Bi2CdTe4 (R-3m); r2SCAN+rVV10; net spin moment: 0.00 Bohr magnetons per atom
Sc2TcIn (P4/mmm); DFT (PBEsol); electrical resistivity of a square nanowire 8 nm wide at room temperature: 31.6 μΩ cm
tetragonal silver indium sulfide; hybrid DFT (HSE06); net spin moment: 0.00 Bohr magnetons per atom
MoTeO5 (Ima2); G0W0 with spin-orbit coupling; theoretical band gap: 4.18 eV
beta-dipotassium carbonate; DFT (r2SCAN); average volume per atom: 15.5 A^3/atom; vs experiment: K2CO3 (P21/c): volume 15.71 Å³/atom (diffraction)
ZrRh (Pm-3m); PBEsol, harmonic; lowest zone-centre optic phonon wavenumber calculated with PBEsol (negative when imaginary): 163 cm^-1; PBEsol maximum zone-center phonon frequency without the nonanalytic term: 163 cm^-1; PBEsol-calculated frequency of the lowest-lying cell-doubling phonon (negative for an unstable mode): 57 cm^-1; ω of the most unstable phonon (PBEsol, imaginary given as negative, 0 if none): -40 cm^-1; highest phonon frequency calculated with PBEsol: 229 cm^-1
CuAl2SbSe2 (Cmc21); DFT (r2SCAN); net spin moment: 0.00 Bohr magnetons per atom
ThZrBi (I4/mmm); r2SCAN+rVV10; net spin moment: 0.00 Bohr magnetons per atom
PrRe2B2 (Fddd); DFT (r2SCAN) (remark: 4f moments left out); net spin moment: 0.00 Bohr magnetons per atom
AlOs(CN)5 (Imm2); r2SCAN+rVV10 (remark: without LO-TO splitting); highest-frequency Γ mode without LO–TO splitting: 2246 cm^-1
RaSnS2 (P-1); r2SCAN+rVV10; average volume per atom: 30.0 A^3/atom
RbSbS2 (C2/c); DFT (r2SCAN); net spin moment: 0.00 Bohr magnetons per atom
barium zincate (P3_121), carriers: electrons; PBEsol, with HSE06's band energies; relative contribution of acoustic phonons to the resistivity for conduction electrons, to the nearest 5 per cent: 5 %; electron density-of-states effective mass (HSE06): 0.39 m_e
LiSmSiO4 (I-4); DFT (r2SCAN); formation energy per atom: -3.17 eV atom⁻¹
Rb2LiFeF6 (Fm-3m); r2SCAN+U; density ρ: 4.19 g cm⁻³; energy relative to the most stable decomposition products: -8 meV/atom
SrCu4Se4 (P-3m1); DFT (r2SCAN); formation energy per atom: -0.54 eV atom⁻¹
Mg2IrB2 (Immm); DFT (r2SCAN); formation energy per atom: -0.28 eV atom⁻¹
PtGe2O6 (P-31m); hybrid DFT (HSE06); theoretical smallest valence-to-conduction band separation at the same k-point: 2.74 eV
avogadrite (potassium fluoroborate); r2SCAN, of the electrons alone, at long wavelengths; double refraction: 0.002; real part of the refractive index: 1.359; vs experiment: size of the birefringence 0.001, refractive index 1.3 (avogadrite, at 589 nm)
SiNBr (Pca2_1); r2SCAN+rVV10; highest Γ-point phonon frequency without LO–TO splitting: 980 cm^-1; wavenumber of the most intense Raman band in the 120–400 cm⁻¹ region: 186 cm^-1; absolute Raman efficiency of the dominant line in the 120–400 cm⁻¹ window: 332.5 10⁻⁹ per cm and steradian; total Raman efficiency S_tot in the 120–400 cm⁻¹ window without LO lines: 350.9 10⁻⁹ per cm and steradian; peak area of the strongest Raman mode in the 120–400 cm⁻¹ region normalized to the area of the entire spectrum: 54 %
Pd2AuTl3 (Cmmm); r2SCAN+rVV10; net spin moment: 0.00 Bohr magnetons per atom
Ca2SnSbI5 (P3m1); r2SCAN+rVV10; average volume per atom: 40.1 A^3/atom
AgPb3BiTe5 (R3m); r2SCAN+rVV10; net spin moment: 0.00 Bohr magnetons per atom
Cs2K8U5O20 (I4/mmm); r2SCAN+rVV10; average volume per atom: 18.1 A^3/atom
CuHgSCl (P2/m); r2SCAN+D4; average volume per atom: 22.0 A^3/atom; vs experiment: CuHgSCl (Pbam): volume 22.36 Å³/atom (diffraction)
TaWSi (P-62m); DFT (r2SCAN); theoretical band gap: 0.00 eV
NbI3Cl2 (Imm2); r2SCAN+rVV10; average volume per atom: 38.0 A^3/atom
OsP3 (Pnma); DFT (r2SCAN); density ρ: 7.44 g cm⁻³; energy relative to the most stable decomposition products: 129 meV/atom; atomisation energy per atom: 4.98 eV atom⁻¹; density of states at the Fermi level: 0.09 per eV per atom
natrotantite (Na2Ta4O11); DFT (r2SCAN) (remark: without LO-TO splitting); highest-frequency Γ mode without LO–TO splitting: 893 cm^-1
Li2CdOCl2 (Cmc2_1); DFT (r2SCAN); average volume per atom: 18.4 A^3/atom
Mg2CdSb2 (P3m1); hybrid DFT (HSE06); theoretical smallest valence-to-conduction band separation at the same k-point: 1.18 eV
BaZn3S4 (I-4m2); DFT (r2SCAN); density ρ: 4.43 g cm⁻³; atomisation energy per atom: 3.56 eV atom⁻¹